Simulation summary

Calculations on NaLaO2 (sodium lanthanum oxide) [C2/m, monoclinic] with r2SCAN meta-GGA yield a net magnetization of 0.00 Bohr magnetons per atom.
With r2SCAN meta-GGA, we obtain for trüstedtite (trinickel tetraselenide) a B_0 of 88 GPa.
Calculations on Te (tellurium) [Cmmm, orthorhombic] with DFT (PBE) yield a volume per atom of 32.4 Å³/atom. In the lab, Te (P3121) shows a volume of 34.00 Å³/atom (diffraction).
With PBEsol+DMFT on the frontier bands at 600 K, paramagnetic, we obtain for BiI3-type vanadium(III) bromide (kelvin: 600) a paramagnetic gap from DMFT on the frontier bands of 1.7 eV, a screened local moment along a single axis in paramagnetic frontier-band DMFT of 2 Bohr magnetons and an instantaneous local moment √⟨m_z²⟩ from DMFT for the frontier bands of 2 Bohr magnetons.